Simulation summary

With DFT-PBE, we obtain for HfFeGe (space group P6̄2m) a volume per atom of 15.3 A^3/atom. With rev-vdW-DF2, we obtain for Sb substituting for Te in 2H-MoTe2 (space group P63/mmc) (1 in 16) a lattice parameter along the a axis of 3.547 angstrom, a c-axis length of 13.71 angstrom, an average of the 3 shortest interatomic distances from the doping site of 2.749 angstrom and a lattice volume change on a per-atom basis of -1.770 %. Calculations on the (100) surface of Sn2SSe (space group Pmn21) (8.2 Å film) with HSE06@PBE yield an ionization potential (IP) of 5.45 eV. Calculations on MoSSe (space group P6̄m2) with PBE+D3(BJ) yield a computed widest band gap in the vicinity of the Fermi level of 0.416 eV and a computed ε(lowest unoccupied) − ε(highest occupied) of 0.416 eV. In experiments on MoSSe (P3m1), the optical gap is 1.68 eV (film, 1 layer, photoluminescence). With DFT (LDA), we obtain for Heusler TiFe₂Sn (1 1 0) (slab thickness = 8.4 Å) (remark: doubtful) an E_vac − E_F of 4.64 eV. Calculations on a neutral Ga vacancy (site 1 of 2) in InGa2Al3N6 (space group P3m1) (36-atom cell) with DFT-PBEsol yield an average outward movement of the atoms coordinating the defect site of 0.205 angstrom and a maximum atomic displacement in the host lattice of 0.300 angstrom. Calculations on an isolated sheet of 1T-TiTe₂ (layer number N = 1) with rev-vdW-DF2 yield a density of states within about 0.2 eV of the Fermi energy of 0.481 states/eV per atom. Calculations on MoAsF (space group R3m) with DFT (LDA) (remark: doubtful) yield a hole conductivity effective mass (directional harmonic mean) of 1.723 m_e. Calculations on an antimony dopant on a silicon site (site 3 of 3) in Sn₂GeSi₃N₈ (space group Pm) (1/6 substitution) with DFT-PBE yield a substitution energy of 4.86 eV. Calculations on Sr4SiIBr3 (space group P-43m) with HSE03 yield a computed widest band gap in the vicinity of the Fermi level of 0.523 eV and a computed ε(lowest unoccupied) − ε(highest occupied) of 0.523 eV. Calculations on Ni₇PtGeSi₃ (space group Pm) with DFT (LDA) (remark: doubtful: the cell and its end members may not have kept one structure) yield an enthalpy of mixing ΔH_mix from the Pm end members Ni₈GeSi₃ and Pt₈GeSi₃ of 9.693 meV atom⁻¹. Calculations on ordered Ga₀.₂Al₀.₈Sb (1 0 0) (space group Imm2) (slab thickness = 8.7 Å) with DFT-r2SCAN yield an ionization potential (IP) of 5.04 eV. With DFT-r2SCAN, we obtain for the (11-20) surface of Al2NP (space group R3m) (8.7 Å film) (remark: doubtful: it includes the strain energy of another functional's geometry) a surface energy of 0.54 J/m². With LAK, we obtain for a film, in (100) orientation, of Al₂O₃ (around 12 angstroms thick, outermost aluminum swapped out for indium) an electron affinity χ of 2.92 eV. With DFT-PBE, we obtain for a neutral germanium interstitial in Ca₂Ge (space group I4/mmm) (+1.5% biaxial (001) strain, 24-atom supercell, Ca-rich conditions) a ΔE_f of 2.06 eV. With rigid-ion Morse (force field), we obtain for Mg4ZnO5 (space group I4/m) a volume per atom of 9.4 A^3/atom.